crystal & functional & average volume per atom [Å3/atom] & expt. \\
\hline
clinocervantite (antimony(III,V) oxide) & r²SCAN & 12.9 & volume = 12.66 Å³/atom (diffraction) \\